Calculated properties

| compound | symmetry | system | method | remark | result | measured |
|---|---|---|---|---|---|---|
| (001) B20 RuGe surface | #198 | film 7.2 angstroms in thickness | PBEsol | - | work function 4.72 eV | - |
| Al5PSbAs3 | #1 | neutral V_Al (next to 2 As and 2 P), 30-atom supercell | HSE06 | - | maximum site-projected spin moment 0.244 Bohr magnetons | - |
| InSb | - | (100)-oriented film, slab thickness of about 12 Å | rVV10 | - | density of states within about 0.2 eV of the Fermi energy 0.353 states/eV per atom | - |
| (100) Ca4PSbO surface | #107 | film 4.5 angstroms in thickness | LDA | - | surface formation energy 0.90 J m⁻² | - |
| LaOH | #129 | - | MACE-MPA-0 (machine-learned potential) | - | volume per atom 15.4 Å^3/atom | - |
| AlBSbP | #24 | - | MACE-MPA-0 (machine-learned potential) | - | Hill shear modulus 30.07 GPa; E_VRH 80.08 GPa; maximum zone-centre vibrational frequency of the computational cell 452.6 cm-1; alloy formation enthalpy from the P-4m2 parent compounds AlBSb2 and AlBP2 13.41 meV per atom; polycrystalline Poisson's ratio ν (Hill average) 0.332; estimated Vickers hardness (empirical correlation) 4.541 GPa | - |
| SnTiS4 | #164 | As_S (next to 3 Ti), (0001)-oriented, in-plane biaxial strain of -1.2%, 1 of 16 sites doped | PET-OMat-S+D3(BJ) (machine-learned potential) | - | energy of substitution 2.15 eV | - |
| C14 Al2Zr | - | - | PBEsol | - | formation energy per atom -0.55 eV/atom | formation enthalpy -147 kJ/mol (give or take 0.024, at 298 K, from a review of thermodynamic studies) |
| (110) zinc-blende BiIn surface | - | film 9.7 angstroms in thickness | PW91 | doubtful: it includes the strain energy of another functional's geometry | surface formation energy 0.29 J m⁻² | - |
| (010) orthorhombic InLiSe2 surface | - | film 8.6 angstroms in thickness | PBE0@PBE | - | theoretical band gap 3.42 eV | bulk InLiSe2 (Pna21): band gap 2.83 eV (300 K, UV-vis-NIR transmission) |
| SnReS2Te2 | #44 | As_Te (3-fold site), 25% As doping | rSCAN | - | density of states within about 0.4 eV of the Fermi energy 0.337 states/eV per atom | - |
| (010) orthorhombic PbCsBr3 surface | - | film 4.5 angstroms in thickness | PBEsol | - | avg. NN distance r_NN 2.919 Å; film thickness t from the outermost nuclear positions 5.122 Å; minimum distance between any two atoms 2.734 Å | - |